Computed values

| Formula | Space group | System | measured | Method | Remark | Volume [Å³/atom] |
|---|---|---|---|---|---|---|
| BN (boron nitride) | F-43m | - | volume 5.91 Å³/atom (diffraction) | PBEsol | - | 6 |
| Ba3GeO | Pm-3m | - | - | MACE-MPA-0 (machine-learned potential) | - | 31 |
| Al3GaPNAs2 | Amm2 | - | - | HSE06 | - | 19 |
| RhAsSe | P213 | - | - | PET-MAD-S 1.6 (machine-learned potential) | - | 18 |
| GeSi3 | P-6m2 | (0001)-plane biaxial strain: -3% | - | r2SCAN | - | 20 |
| CoNiCu | Imm2 | - | - | MACE-MPA-0 (machine-learned potential) | - | 11 |
| Sc6AlGaN2 | Fm-3m | - | - | PET-OMat-S (machine-learned potential) | - | 17 |
| PtNiAl2 | Fm-3m | - | - | PBEsol | - | 13 |
| RbLiTlSb | R3m | - | - | WC | - | 33 |
| CdZnSeTe | Pmm2 | - | - | r2SCAN | - | 29 |
| Pt4AlGe3 | Pm | - | - | PET-OMAD-S (machine-learned potential) | - | 16 |
| Ir4SbAs3Te4 | Cm | - | - | r2SCAN | - | 21 |
| Ge3Bi2SeTe5 | R3m | - | - | LDA | - | 28 |
| BaZn2GeSi | I4mm | - | - | HSE06 | - | 21 |
| Ag2As | P4/nmm | - | - | PET-OMat-S (machine-learned potential) | - | 19 |
| SrPbBr4 | C2/m | - | - | r2SCAN+rVV10+SOC | - | 36 |
| EuGe2-type barium disilicide | - | uniaxial strain ∥ [0001]: -1.2% | unstrained BaSi2 (P-3m1): volume 25.20 Å³/atom (diffraction) | r2SCAN | - | 25 |
| Li3Ag2AuAt6 | P31m | - | - | r2SCAN | - | 37 |
| stannite copper zinc germanium selenide | - | - | volume 21.73 Å³/atom (diffraction) | HSE06 | - | 22 |
| LuAsO4 | I41/a | - | LuAsO4 (I41/amd): volume 12.53 Å³/atom (diffraction) | PBEsol | - | 11 |
| BaCuZn3 | I4mm | - | - | PET-OMAD-S (machine-learned potential) | doubtful: it relaxed to a cell whose proportions differ from the given one's by over 8% | 20 |
| Y2Rh4GaB3C2 | Amm2 | - | - | PBEsol | - | 13 |
| TaVC | Cm | - | - | SCAN+rVV10 | - | 12 |
| CaPbC4N4S4 | C2 | - | - | r2SCAN | - | 18 |